Relaxed structures from a DFT study of Ru on Ti's site in PbTiO3 (P4mm)

They can include metastable forms and reference structures, such as a clean host or a free molecule. Learned potentials proposed many of the starting structures, and made any amorphous part.

A periodic cell (O36Pb12RuTi11, charge -4), relaxed in HSE06 with forces of up to 0.10 eV/Å left:
60
Lattice="7.6846 -3.8423 4.4826 3.8423 7.6846 -4.4826 -3.8423 7.6846 4.4826" pbc="T T T"
Pb 3.828 7.694 -4.427
O 3.808 5.72 -2.85
Ti 5.756 5.726 -2.405
O 1.787 5.687 -0.762
O 1.961 1.995 -0.724
O 5.766 5.72 -0.661
O 1.86 9.558 -0.646
Pb 3.885 7.652 -0.108
Pb 7.542 7.723 0.016
Pb 3.908 11.361 -0.005
Pb 7.645 3.868 0.064
Pb 0.018 11.514 0.062
Pb 0.093 3.774 0.214
Pb 0.041 7.63 0.179
Pb 3.707 3.778 0.306
O 1.812 -0.101 1.494
O -0.117 1.818 1.507
O 7.678 1.892 1.546
O 4.032 1.946 1.643
O 9.552 3.812 1.62
O 1.879 4.05 1.643
O 7.695 5.777 1.612
O 3.815 9.577 1.642
O 0.011 9.658 1.632
O 1.926 11.528 1.617
O 5.816 0.006 1.672
O 5.87 3.868 1.726
O -0.012 5.793 1.714
O 5.782 7.648 1.658
O 1.805 7.698 1.864
Ti 9.579 1.9 2.021
O 3.877 5.683 2.01
Ti 9.571 5.75 2.092
Ti 1.933 9.6 2.123
Ti 5.77 9.612 2.055
Ti 5.796 1.925 2.153
Ti 5.768 5.764 2.189
Ti 1.936 5.793 2.27
Ru 1.45 1.456 2.841
O 5.737 -1.893 3.837
O 5.707 9.544 3.816
O 1.977 9.694 3.836
O 5.766 1.943 3.901
O -1.893 5.751 3.882
O 5.914 5.793 3.91
O 1.86 5.662 4.009
O 2.195 2.193 4.428
Pb 3.835 3.807 4.526
Pb 3.817 7.698 4.567
Pb -0.104 7.793 4.704
O 5.732 7.668 6.025
O 3.843 5.757 6.147
O 5.815 -0.015 6.24
O 5.806 3.851 6.179
O -0.024 5.848 6.214
O 3.893 1.914 6.275
O 1.864 3.875 6.286
Ti 5.761 5.762 6.524
Ti 5.783 1.894 6.644
Ti 1.895 5.772 6.596

A periodic cell (O36Pb12RuTi11, charge -3, net moment 1 μB), relaxed in HSE06 with forces of up to 0.17 eV/Å left:
60
Lattice="7.6846 -3.8423 4.4826 3.8423 7.6846 -4.4826 -3.8423 7.6846 4.4826" pbc="T T T"
O 3.802 5.716 -2.868
Ti 5.743 5.714 -2.395
O 1.962 1.973 -0.705
O 1.845 5.723 -0.709
O 5.731 5.742 -0.666
O 1.891 9.54 -0.668
Pb 3.927 7.724 -0.085
Pb 11.481 3.805 0.048
Pb 7.631 3.834 0.079
Pb 7.655 7.72 0.101
Pb -0.011 11.507 0.07
Pb 3.897 11.494 0.089
Pb 0.095 3.801 0.207
Pb 0.026 7.636 0.158
Pb 3.703 3.753 0.306
O 1.819 -0.113 1.525
O -0.124 1.819 1.52
O 7.68 1.891 1.589
O 9.547 3.802 1.608
O 7.679 5.777 1.608
O 5.771 7.659 1.625
O 0.007 9.642 1.623
O 3.817 9.58 1.615
O 1.931 11.514 1.613
O 5.805 0.001 1.694
O 4.011 1.916 1.685
O 5.842 3.857 1.726
O 1.867 4.009 1.691
O -0.009 5.79 1.707
O 1.831 7.689 1.788
O 3.858 5.71 1.91
Ti 5.766 9.61 2.042
Ti 9.585 1.898 2.065
Ti 9.562 5.743 2.083
Ti 1.923 9.586 2.108
Ti 5.789 1.922 2.182
Ti 1.934 5.785 2.249
Ti 5.751 5.764 2.159
Ru 1.523 1.538 2.672
O 5.705 9.546 3.802
O 1.972 9.647 3.825
O 5.73 -1.889 3.867
O 5.767 1.931 3.927
O -1.879 5.741 3.883
O 5.864 5.808 3.879
O 1.879 5.71 3.993
O 2.157 2.154 4.394
Pb 3.813 3.795 4.547
Pb 3.824 7.692 4.589
Pb -0.072 7.781 4.699
O 5.738 7.67 6.06
O 5.775 -0.007 6.193
O 5.797 3.85 6.185
O -0.015 5.794 6.186
O 3.842 5.758 6.174
O 3.892 1.926 6.277
O 1.889 3.883 6.28
Ti 5.761 5.759 6.545
Ti 5.795 1.914 6.642
Ti 1.915 5.786 6.625

A periodic cell (O36Pb12RuTi11, charge +4), relaxed in DD-RSH-CAM with forces of up to 0.27 eV/Å left:
60
Lattice="7.6846 -3.8423 4.4826 3.8423 7.6846 -4.4826 -3.8423 7.6846 4.4826" pbc="T T T"
O 3.859 5.781 -2.8
Ti 5.75 5.659 -2.367
O 5.716 5.705 -0.658
O 1.98 5.764 -0.579
O 1.889 9.598 -0.645
O 1.922 1.915 -0.498
Pb 11.419 3.742 0.116
Pb 3.94 3.924 0.125
Pb 7.689 3.825 0.152
Pb -0.063 7.727 0.165
Pb 3.796 7.68 0.174
Pb 7.687 7.661 0.217
Pb -0.047 11.459 0.17
Pb 3.813 11.521 0.188
O 1.918 0.111 1.525
O 3.739 1.914 1.511
O 1.926 3.727 1.485
O 0.1 1.919 1.56
O 5.729 -0.007 1.677
O 7.696 1.919 1.744
O 5.718 3.82 1.677
O 9.627 3.85 1.693
O -0.008 5.721 1.679
O 3.809 5.737 1.651
O 7.655 5.754 1.713
O 1.923 7.684 1.711
O 5.736 7.685 1.723
O 3.837 9.6 1.73
O 1.919 11.506 1.715
O -0.007 9.584 1.767
Ru 1.924 1.921 1.87
Ti 5.858 1.909 2.106
Ti 9.508 5.743 2.142
Ti 1.891 5.846 2.1
Ti 9.636 1.903 2.192
Ti 5.718 5.766 2.162
Ti 1.917 9.593 2.205
Ti 5.745 9.591 2.235
Ti -1.913 9.607 2.278
O 1.969 1.95 3.518
O 5.789 1.87 3.818
O 1.88 5.786 3.808
O 5.75 -1.914 3.897
O -1.914 5.746 3.901
O 5.71 5.735 3.866
O 1.898 9.601 3.92
O 5.791 9.622 3.949
Pb 7.552 0.095 4.589
Pb 0.11 7.575 4.594
Pb 3.88 3.882 4.732
Pb 3.883 7.635 4.68
O 5.752 -0.024 6.144
O -0.023 5.76 6.147
O 3.816 1.897 6.2
O 1.906 3.825 6.212
O 5.737 3.832 6.223
O 3.834 5.748 6.216
O 5.764 7.671 6.257
Ti 5.74 1.923 6.676
Ti 1.918 5.739 6.665

A periodic cell (O36Pb12RuTi11, charge +4), relaxed in DD-RSH-CAM with forces of up to 0.18 eV/Å left:
60
Lattice="7.6846 -3.8423 4.4826 3.8423 7.6846 -4.4826 -3.8423 7.6846 4.4826" pbc="T T T"
O 3.86 5.774 -2.819
Ti 5.752 5.672 -2.367
O 5.738 5.722 -0.657
O 1.981 5.78 -0.597
O 1.888 9.603 -0.639
O 1.92 1.917 -0.5
Pb 11.432 3.756 0.086
Pb 3.936 3.91 0.088
Pb 7.686 3.825 0.153
Pb -0.062 7.722 0.162
Pb 3.791 7.667 0.169
Pb 7.688 7.667 0.207
Pb -0.052 11.46 0.173
Pb 3.816 11.527 0.184
O 1.917 0.124 1.601
O 0.103 1.929 1.624
O 3.732 1.921 1.579
O 1.922 3.721 1.554
O 3.812 5.736 1.632
O 5.735 0.001 1.679
O 7.691 1.921 1.736
O 5.722 3.822 1.667
O 9.624 3.858 1.681
O -0.001 5.725 1.668
O 7.655 5.754 1.703
O 1.921 7.675 1.721
O 5.734 7.678 1.713
O 3.84 9.597 1.71
O 1.916 11.509 1.714
O -0.01 9.583 1.754
Ru 1.923 1.925 1.935
Ti 5.846 1.916 2.111
Ti 9.514 5.744 2.143
Ti 1.899 5.825 2.111
Ti 5.716 5.758 2.147
Ti 9.636 1.916 2.173
Ti 1.925 9.593 2.197
Ti 5.74 9.584 2.225
Ti -1.912 9.611 2.27
O 1.965 1.953 3.592
O 5.771 1.895 3.828
O 1.91 5.753 3.819
O 5.725 -1.909 3.883
O -1.908 5.715 3.889
O 5.708 5.728 3.861
O 1.924 9.606 3.909
O 5.77 9.6 3.938
Pb 7.564 0.088 4.569
Pb 0.104 7.595 4.562
Pb 3.886 3.88 4.744
Pb 3.873 7.63 4.676
O 5.748 -0.028 6.13
O -0.027 5.759 6.126
O 3.819 1.9 6.192
O 1.908 3.825 6.209
O 5.737 3.83 6.226
O 3.831 5.745 6.214
O 5.761 7.671 6.244
Ti 5.749 1.905 6.667
Ti 1.901 5.75 6.653

A periodic cell (O36Pb12RuTi11, charge +3, net moment 1 μB), relaxed in DD-RSH-CAM with forces of up to 0.17 eV/Å left:
60
Lattice="7.6846 -3.8423 4.4826 3.8423 7.6846 -4.4826 -3.8423 7.6846 4.4826" pbc="T T T"
Pb 3.797 7.575 -4.372
O 3.845 5.746 -2.802
Ti 5.765 5.729 -2.347
O 1.919 9.615 -0.679
O 5.76 5.737 -0.635
O 1.959 5.8 -0.607
O 1.925 1.919 -0.464
Pb 7.69 3.841 0.142
Pb 3.896 3.945 0.098
Pb -0.065 3.965 0.095
Pb -0.031 7.73 0.187
Pb 3.8 7.696 0.169
Pb 7.697 7.685 0.17
Pb -0.017 11.472 0.195
Pb 3.82 11.52 0.185
O 0.093 1.927 1.547
O 3.744 1.92 1.545
O 1.917 0.001 1.637
O 1.922 3.847 1.617
O 3.835 5.777 1.645
O 5.733 -0.002 1.681
O 7.688 1.926 1.71
O 5.73 3.84 1.658
O 9.633 3.851 1.667
O -0.011 5.773 1.669
O 7.682 5.761 1.673
O 1.921 7.696 1.699
O 5.763 7.703 1.676
O 3.855 9.604 1.701
O 1.922 11.51 1.705
O -0.013 9.597 1.765
Ru 1.923 1.927 1.859
Ti 5.829 1.927 2.095
Ti 1.913 5.797 2.129
Ti 5.743 5.78 2.13
Ti 9.551 5.762 2.1
Ti 9.624 1.92 2.165
Ti 1.934 9.599 2.205
Ti 5.766 9.597 2.21
Ti -1.913 9.61 2.289
O 1.926 1.935 3.555
O 5.779 1.92 3.806
O 1.92 5.783 3.842
O 5.735 5.763 3.839
O 5.736 -1.922 3.884
O -1.916 5.726 3.88
O 1.947 9.6 3.915
O 5.789 9.596 3.923
Pb 0.083 7.576 4.59
Pb 3.883 3.888 4.706
Pb 3.879 7.641 4.676
O 5.777 -0.003 6.124
O 0 5.744 6.141
O 3.834 1.913 6.172
O 1.927 3.825 6.188
O 5.744 3.857 6.232
O 3.85 5.76 6.223
O 5.754 7.662 6.253
Ti 5.75 1.923 6.655
Ti 1.923 5.745 6.657

A periodic cell (O36Pb12RuTi11, charge +2, net moment 2 μB), relaxed in DD-RSH-CAM with forces of up to 0.15 eV/Å left:
60
Lattice="7.6846 -3.8423 4.4826 3.8423 7.6846 -4.4826 -3.8423 7.6846 4.4826" pbc="T T T"
Pb 3.792 7.579 -4.39
O 3.847 5.747 -2.791
Ti 5.767 5.751 -2.347
O 1.917 9.617 -0.68
O 1.945 5.814 -0.61
O 5.769 5.759 -0.64
O 1.922 1.919 -0.453
Pb 7.685 3.843 0.13
Pb 3.903 3.945 0.063
Pb -0.029 7.726 0.182
Pb 3.803 7.695 0.165
Pb 7.687 7.686 0.16
Pb -0.013 11.479 0.191
Pb 3.824 11.517 0.189
O 1.922 -0.001 1.636
O 0.078 1.926 1.572
O 3.761 1.919 1.564
O 1.922 3.845 1.624
O 3.834 5.783 1.643
O 5.74 -0.002 1.682
O 7.689 1.925 1.72
O 5.735 3.844 1.652
O 9.63 3.853 1.665
O -0.01 5.773 1.677
O 7.679 5.77 1.677
O 1.924 7.695 1.697
O 5.762 7.702 1.681
O 3.856 9.602 1.714
O 1.93 11.511 1.708
Ru 1.922 1.925 1.84
O -0.017 9.597 1.779
Ti 5.817 1.931 2.098
Ti 1.916 5.777 2.128
Ti 5.742 5.77 2.132
Ti 9.556 5.763 2.104
Ti 9.622 1.933 2.164
Ti 1.934 9.598 2.204
Ti 5.766 9.592 2.218
Ti -1.913 9.611 2.291
O 1.933 1.926 3.553
O 5.763 1.929 3.804
O 1.929 5.769 3.835
O 5.733 5.753 3.837
O 5.73 -1.909 3.881
O -1.912 5.71 3.876
O 1.949 9.594 3.908
O 5.783 9.586 3.928
Pb 7.618 0.12 4.555
Pb 0.088 7.578 4.563
Pb 3.878 3.884 4.696
Pb 3.88 7.645 4.667
O 5.77 -0.002 6.118
O 0.002 5.737 6.144
O 3.835 1.911 6.19
O 1.927 3.823 6.204
O 5.742 3.858 6.242
O 3.854 5.755 6.238
O 5.756 7.661 6.269
Ti 5.756 1.911 6.653
Ti 1.921 5.755 6.659

A periodic cell (O36Pb12RuTi11, net moment 2 μB), relaxed in DD-RSH-CAM:
60
Lattice="7.6846 -3.8423 4.4826 3.8423 7.6846 -4.4826 -3.8423 7.6846 4.4826" pbc="T T T"
Pb 3.791 7.635 -4.313
O 3.817 5.728 -2.778
Ti 5.769 5.755 -2.361
O 1.909 5.807 -0.603
O 5.782 5.765 -0.65
O 1.905 9.622 -0.641
O 1.913 1.911 -0.456
Pb 3.891 3.897 0.132
Pb 3.841 7.707 0.116
Pb 7.671 7.71 0.117
Pb 3.852 11.506 0.129
Pb 7.684 3.846 0.15
Pb -0.06 3.905 0.153
Pb -0.025 7.71 0.186
Pb -0.013 11.493 0.197
O 1.92 -0.081 1.625
O -0.081 1.926 1.633
O 3.924 1.915 1.61
O 1.928 3.925 1.614
O 3.864 5.799 1.646
O 5.777 7.716 1.647
O 5.781 -0.033 1.694
O 7.686 1.9 1.692
O 9.576 3.828 1.695
O 5.785 3.863 1.669
O -0.023 5.793 1.698
O 7.681 5.782 1.652
O 1.924 7.704 1.662
O 3.863 9.605 1.663
O 1.921 11.502 1.676
O -0.024 9.597 1.77
Ru 1.925 1.923 1.867
Ti 5.765 1.928 2.127
Ti 1.933 5.77 2.114
Ti 5.775 5.782 2.12
Ti 9.593 5.774 2.13
Ti 9.589 1.92 2.174
Ti 1.938 9.599 2.157
Ti 5.769 9.601 2.175
Ti -1.928 9.597 2.28
O 1.943 1.935 3.628
O 5.752 1.943 3.84
O 1.956 5.761 3.828
O 5.77 5.778 3.824
O 5.731 -1.938 3.865
O -1.94 5.716 3.874
O 1.981 9.586 3.86
O 5.77 9.58 3.882
Pb 3.852 3.85 4.645
Pb 0.066 7.626 4.628
Pb 3.863 7.653 4.675
O 0.018 5.725 6.148
O 5.736 0.029 6.153
O 3.83 1.937 6.157
O 1.93 3.822 6.158
O 5.749 3.866 6.242
O 3.862 5.74 6.237
O 5.744 7.645 6.262
Ti 1.924 5.745 6.645
Ti 5.747 1.921 6.653

A periodic cell (O36Pb12RuTi11, charge -1, net moment 1 μB), relaxed in DD-RSH-CAM with forces of up to 0.16 eV/Å left:
60
Lattice="7.6846 -3.8423 4.4826 3.8423 7.6846 -4.4826 -3.8423 7.6846 4.4826" pbc="T T T"
Pb 3.828 7.634 -4.274
O 3.816 5.705 -2.769
Ti 5.78 5.724 -2.335
O 1.909 9.634 -0.66
O 5.777 5.726 -0.613
O 1.897 5.792 -0.614
O 1.904 1.897 -0.468
Pb 7.687 3.854 0.149
Pb 3.908 7.771 0.063
Pb 7.603 7.774 0.05
Pb 3.909 11.454 0.079
Pb -0.043 3.912 0.183
Pb 3.854 3.907 0.169
Pb -0.031 7.72 0.183
Pb -0.005 11.491 0.194
O 3.943 1.912 1.642
O 7.678 5.773 1.637
O 1.918 7.73 1.641
O 5.786 7.718 1.632
O 1.921 -0.153 1.701
O 5.78 -0.038 1.702
O -0.097 1.934 1.655
O 7.689 1.898 1.677
O 9.58 3.822 1.691
O 5.784 3.86 1.674
O 1.929 3.998 1.683
O -0.026 5.817 1.695
O 3.872 5.818 1.66
O 3.866 9.606 1.652
O 1.915 11.48 1.666
O -0.031 9.598 1.757
Ru 1.926 1.926 1.851
Ti 5.771 1.923 2.122
Ti 1.942 5.804 2.124
Ti 5.781 5.785 2.106
Ti 9.581 5.791 2.106
Ti 9.589 1.91 2.167
Ti 1.928 9.598 2.159
Ti 5.773 9.603 2.153
O 5.751 1.94 3.839
O 1.965 1.957 3.783
O 5.788 5.799 3.809
O 5.754 -1.955 3.871
O -1.952 5.728 3.858
O 1.954 5.804 3.851
O 1.971 9.58 3.862
O 5.783 9.583 3.857
Pb 3.741 3.758 4.545
Pb 0.04 7.603 4.665
Pb 3.864 7.628 4.672
O 5.742 0.043 6.147
O 3.83 1.94 6.126
O 1.937 3.823 6.144
O 5.751 3.867 6.239
O 0.029 5.707 6.173
O 3.857 5.751 6.238
O 5.739 7.642 6.247
Ti 5.745 1.934 6.637
Ti 1.935 5.739 6.652
Ti 5.735 5.735 6.749

A periodic cell (O36Pb12RuTi11, charge -2), relaxed in DD-RSH-CAM with forces of up to 0.18 eV/Å left:
60
Lattice="7.6846 -3.8423 4.4826 3.8423 7.6846 -4.4826 -3.8423 7.6846 4.4826" pbc="T T T"
Pb 3.816 7.653 -4.236
O 3.801 5.697 -2.758
Ti 5.771 5.71 -2.324
O 5.763 5.709 -0.597
O 1.882 5.754 -0.599
O 1.861 9.632 -0.608
O 1.889 1.884 -0.491
Pb 3.96 7.825 0.025
Pb 7.591 7.778 0.04
Pb 3.905 11.422 0.054
Pb 7.685 3.839 0.161
Pb -0.039 3.861 0.24
Pb 3.841 3.869 0.22
Pb -0.052 7.71 0.184
Pb -0.021 11.483 0.187
O 7.662 5.772 1.623
O 1.908 7.72 1.635
O 5.78 7.707 1.619
O 3.845 9.601 1.638
O 1.903 -0.177 1.721
O 5.789 -0.047 1.709
O -0.172 1.912 1.723
O 3.997 1.909 1.728
O 7.695 1.875 1.668
O 5.804 3.848 1.699
O 9.545 3.804 1.716
O 1.935 4.004 1.717
O -0.028 5.801 1.704
O 3.874 5.813 1.67
O -0.037 9.602 1.738
O 1.907 11.484 1.661
Ru 1.917 1.916 1.804
Ti 1.939 5.81 2.127
Ti 5.775 5.776 2.11
Ti 9.558 5.785 2.146
Ti 1.904 9.589 2.132
Ti 5.764 9.603 2.102
Ti 5.782 1.905 2.162
Ti 9.58 1.889 2.181
O 5.808 5.817 3.811
O 1.956 9.572 3.836
O 5.775 9.591 3.808
O 5.751 -1.987 3.859
O 5.788 1.913 3.893
O 1.97 1.969 3.902
O -1.969 5.743 3.853
O 1.941 5.814 3.861
Pb 3.612 3.626 4.41
Pb 0.004 7.628 4.715
Pb 3.854 7.602 4.671
O 3.83 1.941 6.111
O 1.925 3.827 6.114
O 5.714 0.036 6.172
O 5.769 3.86 6.247
O 0.02 5.7 6.176
O 3.848 5.753 6.241
O 5.736 7.639 6.229
Ti 5.739 1.942 6.631
Ti 1.937 5.729 6.64
Ti 5.714 5.716 6.73

A periodic cell (O36Pb12RuTi11, charge -3, net moment 1 μB), relaxed in DD-RSH-CAM with forces of up to 0.11 eV/Å left:
60
Lattice="7.6846 -3.8423 4.4826 3.8423 7.6846 -4.4826 -3.8423 7.6846 4.4826" pbc="T T T"
Pb 3.802 7.659 -4.422
O 3.8 5.716 -2.865
Ti 5.745 5.713 -2.402
O 1.961 1.972 -0.715
O 1.845 5.732 -0.732
O 5.73 5.753 -0.684
O 1.901 9.538 -0.683
Pb 3.929 7.724 -0.049
Pb 7.638 3.833 0.089
Pb 7.673 7.72 0.141
Pb -0.019 11.511 0.077
Pb 3.901 11.515 0.13
Pb 0.094 3.792 0.225
Pb 0.021 7.636 0.177
Pb 3.701 3.748 0.328
O 1.826 -0.137 1.524
O -0.151 1.827 1.517
O 7.683 1.889 1.585
O 9.547 3.801 1.606
O 7.674 5.778 1.616
O 5.776 7.652 1.633
O 0.004 9.643 1.622
O 3.815 9.585 1.616
O 1.926 11.512 1.616
O 5.808 -0.003 1.697
O 4.037 1.918 1.671
O 5.85 3.86 1.729
O 1.869 4.039 1.676
O -0.015 5.792 1.712
O 1.837 7.693 1.771
O 3.862 5.716 1.902
Ti 5.764 9.606 2.032
Ti 9.585 1.899 2.056
Ti 9.557 5.743 2.079
Ti 1.924 9.586 2.102
Ti 5.801 1.919 2.174
Ti 1.937 5.803 2.241
Ti 5.746 5.761 2.166
Ru 1.515 1.536 2.664
O 5.721 -1.89 3.848
O 5.708 9.547 3.784
O 1.975 9.648 3.804
O 5.776 1.934 3.908
O -1.881 5.734 3.873
O 5.865 5.807 3.876
O 1.882 5.711 3.972
O 2.138 2.132 4.428
Pb 3.784 3.769 4.577
Pb 3.824 7.688 4.592
Pb -0.077 7.78 4.716
O 5.738 7.669 6.06
O 5.768 -0.003 6.19
O 5.8 3.848 6.184
O -0.01 5.783 6.177
O 3.843 5.764 6.172
O 3.895 1.927 6.271
O 1.895 3.884 6.273
Ti 5.755 5.753 6.549
Ti 5.789 1.915 6.646
Ti 1.918 5.783 6.62

A periodic cell (O36Pb12RuTi11, charge -3, net moment 3 μB), relaxed in DD-RSH-CAM with forces of up to 0.12 eV/Å left:
60
Lattice="7.6846 -3.8423 4.4826 3.8423 7.6846 -4.4826 -3.8423 7.6846 4.4826" pbc="T T T"
Pb 3.81 7.667 -4.424
O 3.804 5.719 -2.872
Ti 5.748 5.707 -2.409
O 1.961 1.975 -0.712
O 1.86 5.763 -0.742
O 5.738 5.766 -0.689
O 1.902 9.535 -0.68
Pb 3.906 7.692 0.022
Pb 7.634 3.841 0.085
Pb -0.02 11.506 0.081
Pb 3.906 11.515 0.143
Pb 0.087 3.806 0.201
Pb 0.011 7.635 0.17
Pb 7.674 7.725 0.154
Pb 3.713 3.752 0.291
O 1.861 -0.175 1.48
O -0.189 1.862 1.478
O 4.046 1.93 1.634
O 7.683 1.889 1.582
O 9.545 3.808 1.597
O 1.885 4.054 1.628
O 7.668 5.784 1.617
O 0.005 9.637 1.628
O 3.815 9.577 1.639
O 1.931 11.505 1.612
O 5.802 -0.003 1.693
O 5.851 3.863 1.729
O -0.014 5.789 1.71
O 5.773 7.649 1.662
O 1.845 7.69 1.762
O 3.866 5.73 1.89
Ti 9.589 1.908 2.045
Ti 5.764 9.604 2.046
Ti 9.548 5.746 2.079
Ti 1.919 9.589 2.107
Ti 5.799 1.922 2.163
Ti 1.935 5.796 2.232
Ti 5.748 5.752 2.176
Ru 1.513 1.542 2.692
O 5.686 -1.873 3.847
O 1.977 9.649 3.806
O 5.715 9.555 3.801
O 5.761 1.939 3.898
O -1.864 5.696 3.873
O 5.859 5.792 3.887
O 1.887 5.692 3.963
O 2.136 2.121 4.467
Pb 3.788 3.768 4.603
Pb 3.823 7.686 4.6
Pb -0.068 7.773 4.693
O 5.739 7.673 6.062
O 5.748 0.001 6.179
O 5.798 3.849 6.2
O -0.005 5.758 6.161
O 3.843 5.764 6.186
O 3.898 1.932 6.297
O 1.902 3.886 6.295
Ti 1.909 5.786 6.624
Ti 5.756 5.758 6.551
Ti 5.792 1.906 6.65

A periodic cell (O36Pb12RuTi11, charge -4), relaxed in DD-RSH-CAM with forces of up to 0.21 eV/Å left:
60
Lattice="7.6846 -3.8423 4.4826 3.8423 7.6846 -4.4826 -3.8423 7.6846 4.4826" pbc="T T T"
Pb 3.833 7.705 -4.411
O 3.804 5.717 -2.854
Ti 5.759 5.717 -2.421
O 1.773 5.685 -0.787
O 1.956 1.997 -0.744
O 5.772 5.734 -0.692
O 1.869 9.553 -0.663
Pb 3.884 7.637 -0.094
Pb 3.914 11.377 0.022
Pb 7.641 3.87 0.074
Pb 7.561 7.717 0.057
Pb 0.01 11.51 0.074
Pb 0.102 3.768 0.24
Pb 0.032 7.623 0.198
Pb 3.708 3.777 0.319
O 1.807 -0.12 1.504
O -0.14 1.813 1.522
O 7.683 1.893 1.531
O 4.068 1.953 1.627
O 9.548 3.809 1.614
O 1.887 4.091 1.628
O 7.688 5.778 1.615
O 3.814 9.582 1.637
O 0.01 9.655 1.629
O 1.924 11.52 1.61
O 5.818 0.006 1.676
O 5.876 3.874 1.727
O -0.016 5.796 1.728
O 5.784 7.645 1.66
O 1.801 7.704 1.865
Ti 9.577 1.896 2.013
O 3.882 5.682 2.024
Ti 5.818 1.926 2.146
Ti 9.561 5.751 2.089
Ti 1.931 9.601 2.12
Ti 5.766 9.608 2.051
Ti 5.763 5.761 2.196
Ti 1.94 5.816 2.276
Ru 1.443 1.447 2.86
O 5.731 -1.899 3.816
O 5.705 9.544 3.798
O 1.985 9.695 3.817
O 5.782 1.947 3.879
O -1.903 5.748 3.871
O 5.915 5.79 3.906
O 1.865 5.669 4.001
O 2.186 2.181 4.458
Pb 3.821 3.789 4.551
Pb 3.815 7.692 4.579
Pb -0.117 7.804 4.727
O 5.732 7.666 6.017
O 3.843 5.758 6.143
O 5.809 -0.011 6.241
O 5.804 3.85 6.178
O -0.02 5.841 6.202
O 3.894 1.917 6.265
O 1.873 3.876 6.271
Ti 5.758 5.76 6.518
Ti 5.78 1.895 6.646
Ti 1.897 5.772 6.589

A periodic cell (O36Pb12RuTi11, charge -3, net moment 3 μB), relaxed in HSE06 with forces of up to 0.15 eV/Å left:
60
Lattice="7.6846 -3.8423 4.4826 3.8423 7.6846 -4.4826 -3.8423 7.6846 4.4826" pbc="T T T"
O 3.807 5.724 -2.87
Ti 5.75 5.713 -2.404
O 1.964 1.979 -0.692
O 1.862 5.765 -0.725
O 5.738 5.759 -0.672
O 1.897 9.536 -0.663
Pb 11.486 3.815 0.027
Pb 3.907 7.699 0.007
Pb 7.641 3.839 0.067
Pb 7.667 7.726 0.131
Pb -0.017 11.51 0.06
Pb 3.905 11.504 0.119
Pb 0.08 3.81 0.176
Pb 0.01 7.642 0.154
Pb 3.72 3.757 0.27
O 1.861 -0.155 1.479
O -0.172 1.861 1.473
O 4.017 1.93 1.638
O 7.676 1.891 1.59
O 9.55 3.813 1.595
O 1.883 4.026 1.627
O 7.669 5.783 1.614
O 0.005 9.641 1.632
O 3.817 9.574 1.646
O 1.929 11.504 1.615
O 5.798 0.001 1.686
O 5.849 3.862 1.723
O -0.01 5.784 1.7
O 5.774 7.65 1.667
O 1.841 7.681 1.765
O 3.865 5.723 1.888
Ti 9.589 1.913 2.047
Ti 5.764 9.603 2.049
Ti 9.552 5.748 2.085
Ti 1.921 9.584 2.108
Ti 5.781 1.924 2.165
Ti 1.936 5.779 2.233
Ti 5.748 5.751 2.18
Ru 1.496 1.534 2.704
O 1.972 9.644 3.823
O 5.716 9.555 3.82
O 5.688 -1.869 3.863
O 5.754 1.941 3.913
O -1.858 5.698 3.889
O 5.855 5.79 3.905
O 1.89 5.687 3.976
O 2.142 2.12 4.457
Pb 3.8 3.78 4.593
Pb 3.829 7.689 4.585
Pb -0.061 7.772 4.671
O 5.744 7.673 6.069
O 5.752 0.002 6.174
O 5.801 3.849 6.203
O -0.003 5.761 6.158
O 3.844 5.768 6.188
O 3.901 1.938 6.304
O 1.906 3.887 6.302
Ti 1.909 5.79 6.627
Ti 5.756 5.756 6.555
Ti 5.797 1.905 6.654

A periodic cell (O36Pb12RuTi11, charge +1, net moment 3 μB), relaxed in HSE06 with forces of up to 0.16 eV/Å left:
60
Lattice="7.6846 -3.8423 4.4826 3.8423 7.6846 -4.4826 -3.8423 7.6846 4.4826" pbc="T T T"
Pb 3.771 7.621 -4.376
O 3.837 5.751 -2.784
Ti 5.771 5.746 -2.365
O 1.915 5.792 -0.59
O 5.784 5.757 -0.644
O 1.901 9.621 -0.634
O 1.923 1.915 -0.453
Pb 7.693 3.842 0.131
Pb -0.075 3.935 0.086
Pb 3.906 3.912 0.078
Pb 3.835 7.71 0.107
Pb 7.671 7.701 0.112
Pb 3.848 11.509 0.115
Pb -0.025 7.72 0.164
Pb -0.016 11.493 0.176
O 1.921 -0.015 1.636
O -0.013 1.926 1.633
O 3.852 1.917 1.624
O 1.923 3.866 1.623
O 3.85 5.779 1.641
O 5.763 -0.015 1.681
O 7.685 1.909 1.705
O 9.602 3.84 1.692
O 5.764 3.85 1.666
O -0.01 5.771 1.686
O 7.684 5.773 1.671
O 1.922 7.7 1.67
O 5.766 7.707 1.659
O 3.859 9.604 1.665
O 1.923 11.512 1.686
Ru 1.917 1.929 1.843
O -0.018 9.598 1.767
Ti 5.774 1.929 2.124
Ti 1.93 5.782 2.109
Ti 5.761 5.778 2.13
Ti 9.573 5.776 2.128
Ti 9.602 1.926 2.172
Ti 1.939 9.601 2.163
Ti 5.765 9.6 2.185
Ti -1.926 9.603 2.272
O 1.938 1.934 3.623
O 5.771 1.922 3.847
O 1.946 5.773 3.831
O 5.755 5.771 3.845
O 5.729 -1.928 3.873
O -1.932 5.732 3.886
O 1.96 9.594 3.881
O 5.774 9.594 3.905
Pb 3.856 3.859 4.636
Pb 0.084 7.612 4.569
Pb 3.874 7.663 4.652
O 5.755 0.014 6.149
O 0.006 5.747 6.138
O 3.831 1.928 6.165
O 1.924 3.827 6.16
O 5.754 3.864 6.232
O 3.858 5.75 6.226
O 5.757 7.656 6.253
Ti 1.922 5.751 6.64
Ti 5.75 1.921 6.652
